Computed values

MS2 run on PtCuMnSc (F-43m) finished: volume per atom = 16 Å³/atom
PBEsol+DMFT run on W3Nb2Ta (P4/mmm) finished: maximum PM-phase persistent d-shell moment = 0.048 μ_B, largest instantaneous d-shell magnetic moment = 1.703 μ_B, mass enhancement m*/m = 1.022
r²SCAN run on Sc2Te (P4/nmm) (remark: doubtful: it relaxed to a cell whose proportions differ from the given one's by over 8%) finished: electronic DOS in a window of about ±0.2 eV centered on the Fermi energy = 0.798 states/eV per atom, Voigt–Reuss–Hill shear modulus = 26.58 GPa, isotropic Young's modulus in the Voigt–Reuss–Hill (VRH) scheme = 62.73 GPa, elastic stiffness coefficient c11 = 103.3 GPa, elastic stiffness coefficient c12 = 42.85 GPa, elastic stiffness coefficient c13 = 19.24 GPa
r²SCAN+D3(BJ) run on In2Cu2MgS5 (Cm) finished: volume per atom = 21 Å³/atom
GAM run on ordered CdSnAs0.5Sb1.5 (C2), +1.5% [100] uniaxial strain (remark: without LO-TO splitting) finished: top zone-centre optical mode = 176 cm⁻¹
PBEsol run on CdPb3S2Se2 (Pmm2), on the lattice of MgPb3S2Se2 finished: frequency of the lowest Γ-point optical mode (negative values denote imaginary frequencies) = 33.37 cm⁻¹
optB88-vdW run on Fe2MgO3 (C2/m), at 3 GPa (remark: not the ground state) finished: net magnetization = 0.0 μB per atom
HSE06 run on HfV2Rh9 (P-3m1) finished: formation energy = -0.6 eV atom⁻¹
PBEsol run on gamma-Mg2GeO4, +1.2% [001] uniaxial strain finished: volume per atom = 10 Å³/atom; vs lab value: unstrained Mg2GeO4 (Fd-3m): volume 10.01 Å³/atom (diffraction)
PET-MAD-S 1.6 (machine-learned potential) run on Li2RbH3 (Immm) finished: volume per atom = 13 Å³/atom
OFR2 run on ordered AgAl0.5Ga0.5S2 (I-4) finished: volume per atom = 21 Å³/atom
r²SCAN run on MoC (Cmcm), at 4 GPa finished: volume per atom = 11 Å³/atom
PET-OMat-S (machine-learned potential) run on LaCuGe3 (I4mm) finished: Voigt–Reuss–Hill shear modulus = 25.36 GPa, isotropic Young's modulus in the Voigt–Reuss–Hill (VRH) scheme = 68.61 GPa, elastic stiffness coefficient c11 = 103.2 GPa, elastic stiffness coefficient c12 = 71.96 GPa, elastic stiffness coefficient c13 = 56.03 GPa, elastic stiffness coefficient c33 = 124.4 GPa
PBEsol run on xenotime YPO4 (I41/amd) finished: volume per atom = 12 Å³/atom; vs lab value: volume 11.87 Å³/atom (diffraction)
r²SCAN run on PdTiGeSi (Pmn21) finished: electronic DOS in a window of about ±0.2 eV centered on the Fermi energy = 0.444 states/eV per atom, Voigt–Reuss–Hill shear modulus = 57.57 GPa, isotropic Young's modulus in the Voigt–Reuss–Hill (VRH) scheme = 150.8 GPa, Poisson's ratio from the Hill-averaged bulk and shear moduli = 0.310, aggregate compressional wave velocity VP = 5.627 km/s, polycrystalline shear wave velocity = 2.952 km/s
HISS run on HfAu2Zn (Fm-3m) finished: calculated band gap = 0.0 eV